First-principles data

* hexagonal IrCaO3 in P6322, under biaxial strain of +1% in the (0001) plane: DFT-HSE06 calculated band gap 0.00 eV; vs measured: unstrained IrCaO3 (post-perovskite, Cmcm): band gap = 0.34 eV (resistivity)
* V3NbRu2 in P4/mmm, on the lattice of V3NbFe2: SCAN+rVV10 calculated band gap 0.00 eV
* trigonal InBPSb in P3m1: DFT-HSE06 calculated band gap 0.84 eV
* C26H18Se2 in P-1: DD-PBE0 calculated band gap 3.58 eV
* CdBr2, two-dimensional (2D) nanosheet, uniaxial ΔL/L0 = -1% along the in-plane direction orthogonal to a shortest lattice vector: DFT-HSE06 calculated band gap 4.28 eV
* MgAg2SnS4 in P-42m: SCAN calculated band gap 0.84 eV
* tetragonal Al4RuCr3 in P4/mmm: mBEEF calculated band gap 0.00 eV
* cubic Co7Mn in Fm-3m, 9 GPa: WC calculated band gap 0.00 eV
* monoclinic In2F3 in C2/m: DD-r²SCANH calculated band gap 2.69 eV
* hexagonal GaInS3 in P61: HSE12s calculated band gap 3.30 eV; vs measured: band gap = 2.73 eV (imaging spectroscopic ellipsometry)
* K2MnGeF6 in R-3, -1% biaxial strain in the (0001) plane: DFT-PBEsol calculated band gap 1.91 eV
* orthorhombic Co2MnCrZr2 in Cmcm, under biaxial strain of -3% in the (100) plane: HSEsol calculated band gap 0.00 eV